Computed values

r²SCAN+rVV10 run on Li (Fm-3m) finished: volume = 20.4 Å³ per atom [experiment: volume 21.35 Å³/atom (diffraction)]
MS2 run on MgZnSSe (P3m1, no. 156), pressurized to 6 GPa finished: average electron effective mass = 0.21 m0
DFT (PBEsol) run on scandium lead selenide (ScPb3Se4) (Pm-3m, no. 221) (remark: doubtful: the cell and its end members may not have kept one structure) finished: ΔH_mix relative to ScSe (Fm-3m) and PbSe (Fm-3m) = 147.2 meV per atom
DFT (PBEsol) run on scandium gallium nitride (Sc2GaN3) (I4/mmm, no. 139), -4.5% strain along [001], no Poisson relaxation (remark: doubtful: the gap is so narrow that the bands may be inverted) finished: average electron effective mass = 0.24 m0